## Li$_{16}$Ca$_{8}$Si$_{7}$O$_{32}$ (I$\bar{4}$2m, tetragonal)
DFT-HSE06 results
theoretical E$_{g}$^dir: 5.26 eV
calculated density: 2.86 g/cm^3
formation energy with respect to competing phases: 72 meV per atom

## SbO2F (P21/c)
DFT-HSE06 results
theoretical E$_{g}$^dir: 3.35 eV
theoretical electronic band gap E$_{g}$ with SOC included: 3.36 eV
calculated density: 5.35 g/cm^3
formation energy with respect to competing phases: -19 meV per atom

## MoWTeSe$_{3}$ (Pm, monoclinic)
DFT-HSE06 results
theoretical E$_{g}$^dir: 1.08 eV
theoretical electronic band gap E$_{g}$ with SOC included: 0.74 eV
calculated density: 7.39 g/cm^3
formation energy with respect to competing phases: 23 meV per atom

## LiBiSc2Mo6O24 (P21)
DFT-HSE06 results
theoretical E$_{g}$^dir: 2.53 eV

## H$_{4}$OCdCl$_{2}$I$_{2}$ (C2/m, monoclinic)
DFT-HSE06 results
theoretical E$_{g}$^dir: 3.57 eV
theoretical electronic band gap E$_{g}$ with SOC included: 3.15 eV

## MgSO4 (I41/amd)
DFT-HSE06 results
theoretical E$_{g}$^dir: 7.94 eV

## rock-salt MgTe
DFT-HSE06 results
theoretical E$_{g}$^dir: 3.08 eV
theoretical electronic band gap E$_{g}$ with SOC included: 0.77 eV
calculated density: 4.83 g/cm^3
formation energy with respect to competing phases: 70 meV per atom
expt.: MgTe (F-43m): band gap 3.5 eV (quoted in the Experimental column of Table 1); MgTe (phase not stated): band gap 3.49 eV; MgTe (wurtzite, P63mc): density 3.85 g/cm³

## Na3SbO4 (P2/c)
DFT-HSE06 results
theoretical E$_{g}$^dir: 4.22 eV
theoretical electronic band gap E$_{g}$ with SOC included: 4.22 eV

## MgTiTeO6 (P321)
DFT-HSE06 results
theoretical E$_{g}$^dir: 4.29 eV
theoretical electronic band gap E$_{g}$ with SOC included: 4.18 eV

## CaScSiO$_{5}$H (P2$_{1}$2$_{1}$2$_{1}$, orthorhombic), no spin
DFT-r2SCAN results
theoretical E$_{g}$^dir: 4.69 eV

## Al$_{2}$AgNaF$_{8}$ (P2$_{1}$/m, monoclinic)
DFT-HSE06 results
theoretical E$_{g}$^dir: 5.24 eV
theoretical electronic band gap E$_{g}$ with SOC included: 5.17 eV
calculated density: 3.77 g/cm^3
formation energy with respect to competing phases: 2 meV per atom

## Yb$_{4}$SiTe$_{2}$ (I$\bar{4}$2d, tetragonal)
DFT-HSE06 results
theoretical E$_{g}$^dir: 1.26 eV
theoretical electronic band gap E$_{g}$ with SOC included: 1.00 eV

## Ca$_{3}$HgO$_{6}$ (C2, monoclinic)
HSEsol results
theoretical E$_{g}$^dir: 2.92 eV
theoretical electronic band gap E$_{g}$ with SOC included: 2.89 eV
calculated density: 4.83 g/cm^3
formation energy with respect to competing phases: 12 meV per atom

## NbS3-I (P-1)
HSE06+D3 results
theoretical E$_{g}$^dir: 1.30 eV
theoretical electronic band gap E$_{g}$ with SOC included: 0.97 eV
calculated density: 4.36 g/cm^3
formation energy with respect to competing phases: -44 meV per atom
expt.: band gap 1.0 eV (photoconduction edge), density 4.143 g/cm³ (distorted ZrSe3 type); NbS3 (type II, P21/m): band gap 0.38 eV (Peierls (CDW) gap 2Δ, below the Peierls transition, resistivity)

## Ge2Si17 (Imma)
DFT-HSE06 results
theoretical E$_{g}$^dir: 0.86 eV
theoretical electronic band gap E$_{g}$ with SOC included: 0.82 eV
calculated density: 2.67 g/cm^3
formation energy with respect to competing phases: 5 meV per atom

## AlGa$_{3}$P$_{4}$ (P$\bar{4}$3m, cubic)
DFT-HSE06 results
theoretical E$_{g}$^dir: 2.31 eV
theoretical electronic band gap E$_{g}$ with SOC included: 2.26 eV

## Cu$_{2}$GeSeS$_{2}$ (Imm2, orthorhombic)
DFT-HSE06 results
theoretical E$_{g}$^dir: 0.75 eV
theoretical electronic band gap E$_{g}$ with SOC included: 0.75 eV
calculated density: 4.81 g/cm^3
formation energy with respect to competing phases: -10 meV per atom

## NbCrO$_{4}$ (Pbcn, orthorhombic)
r2SCANh results
theoretical E$_{g}$^dir: 3.11 eV
calculated density: 5.51 g/cm^3
formation energy with respect to competing phases: 6 meV per atom
expt.: NbCrO4 (alloy, P42/mnm): band gap 2.39 eV (UV-vis diffuse reflectance)

## NdAgS2 (R-3m)
r2SCAN+rVV10 results
remark: 4f levels left out
theoretical E$_{g}$^dir: 2.37 eV

## Re$_{2}$Ag$_{6}$O$_{8}$TeSe (P2$_{1}$, monoclinic)
HSEsol results
theoretical E$_{g}$^dir: 2.09 eV
theoretical electronic band gap E$_{g}$ with SOC included: 1.89 eV
calculated density: 6.42 g/cm^3
formation energy with respect to competing phases: 76 meV per atom

## B$_{3}$As$_{2}$P (Cmc2$_{1}$, orthorhombic)
DFT-HSE06 results
theoretical E$_{g}$^dir: 1.90 eV
theoretical electronic band gap E$_{g}$ with SOC included: 1.74 eV

## Mg3HgTe4 (I-42m)
DFT-HSE06 results
theoretical E$_{g}$^dir: 2.30 eV

## Ge7Se12F4 (P-4)
DFT-HSE06 results
theoretical E$_{g}$^dir: 2.72 eV

## AgIn3Te2Se3 (P1)
r2SCAN+rVV10 results
theoretical E$_{g}$^dir: 1.01 eV

## Zn$_{2}$O$_{2}$H$_{2}$ (Pmn2$_{1}$, orthorhombic)
DFT-r2SCAN results
theoretical E$_{g}$^dir: 2.88 eV

## AgSbSeS (Pnma, orthorhombic)
DFT-HSE06 results
theoretical E$_{g}$^dir: 1.88 eV

## delafossite CuNdO$_{2}$
DFT-HSE06 results
remark: 4f levels left out
theoretical E$_{g}$^dir: 3.86 eV
expt.: optical gap 3.14 eV (powder)

## Al$_{5}$Ir$_{5}$Os$_{5}$Ti$_{2}$ZrHf$_{2}$ (C2, monoclinic)
DFT-HSE06 results
theoretical E$_{g}$^dir: 1.13 eV
theoretical electronic band gap E$_{g}$ with SOC included: 0.90 eV

## Ba16CuAl6NbSb8S40 (P1)
HSEsol results
theoretical E$_{g}$^dir: 1.48 eV
theoretical electronic band gap E$_{g}$ with SOC included: 1.47 eV
formation energy with respect to competing phases: 22 meV per atom

## GdSn2TaV8O28 (P-1)
DFT-HSE06 results
theoretical E$_{g}$^dir: 4.02 eV

## GaCdSbTe (R3m, rhombohedral)
DFT-HSE06 results
theoretical E$_{g}$^dir: 0.69 eV
theoretical electronic band gap E$_{g}$ with SOC included: 0.42 eV

## wurtzite AlAs (P63mc)
DFT-HSE06 results
theoretical E$_{g}$^dir: 2.55 eV
theoretical electronic band gap E$_{g}$ with SOC included: 2.29 eV
expt.: AlAs (F-43m): smallest direct gap 3.1 eV, band gap 2.16 eV (approximate)